| Formula | Symmetry | Case | Theory | Remark | Result | expt. |
|---|---|---|---|---|---|---|
| cubic Ag4InBi | F-43m | - | DFT (PBEsol) | - | heat of formation 0.0 eV per atom | - |
| monoclinic RhSn | C2/m | - | DFT (r2SCAN) | - | calculated band gap 0.0 eV | - |
| tetradymite-type Sb2SeTe2 | - | - | rVV10 | - | K0 35 GPa | bulk modulus = 44 GPa (powder, high-pressure X-ray diffraction) |
| tetragonal Sr3PbS4 | P4/mmm | - | DFT (PBEsol) | - | cell volume per atom 26 A^3/atom | - |
| tetragonal tungsten digermanide (WGe2) | I4/mmm | - | SevenNet-0 (machine-learned potential) | - | heat of formation 0.0 eV per atom | - |
| trigonal Mg4SnSiO8 | P3m1 | - | DFT (r2SCAN) | - | optical absorption threshold at 10 per micron 4.523 eV; optical reflectivity at a wavelength of 589 nm 7.856 %; n(589 nm) 1.779; extinction coefficient at 589 nm 0.000; n(193 nm) 1.715; extinction coefficient at 193 nm 0.174 | - |
| CaInBr3 | R3m | - | DFT (r2SCAN) | - | K0 18 GPa | - |
| In9GaPb2 | P4/mmm | +1% biaxial strain in the (010) plane | DFT (PBEsol) | - | DOS near EF (about ±0.4 eV) 0.479 states/eV per atom; mean in-plane normal stress in the tension-positive convention 0.782 GPa | - |
| orthorhombic Cd3HgS4 | Amm2 | (010) biaxial strain, ε∥ = +1.5%, ε⊥ = 0 | DFT (PBEsol) | - | calculated band gap 0.6 eV | - |
| monoclinic C4H6N6O3 | C2/c | - | HSE06+D3(BJ) | doubtful: it includes the strain energy of another functional's geometry | heat of formation -0.1 eV per atom | - |
| cubic NbIrCu4 | F-43m | - | HISS | without LO-TO splitting | ω_max(Γ) 393 cm⁻¹ | - |
| YGaGe | P63/mmc | on the lattice of YSiGe | hybrid DFT (HSE06) | - | calculated band gap 0.0 eV | - |
| Na2ZnBr4 | Cmmm | +2% biaxial strain in the (001) plane | DFT (PBEsol) | doubtful | directionally averaged hole effective mass (harmonic mean) 1.103 m0 | - |
| trigonal Cd2Zn4SeTe5 | P3m1 | - | Stillinger-Weber (force field) | without LO-TO splitting | ω_max(Γ) 293 cm⁻¹ | - |
| monoclinic C6H6Se4 | P21 | at a pressure of 1.5 GPa | r2SCAN+D3(BJ) | - | cell volume per atom 13 A^3/atom | - |
| Mg3HgSSe3 | Pm | - | M06-HF | - | calculated lowest direct bandgap 6.867 eV; median energy of optical excitations 11.82 eV | - |